compound, symmetry, observed, theory, V/N [Å^3/atom]
caesium bismuth telluride, "C2/m, monoclinic", "volume = 36.49 Å³/atom (293 K, diffraction)", DFT (PBEsol), 36.1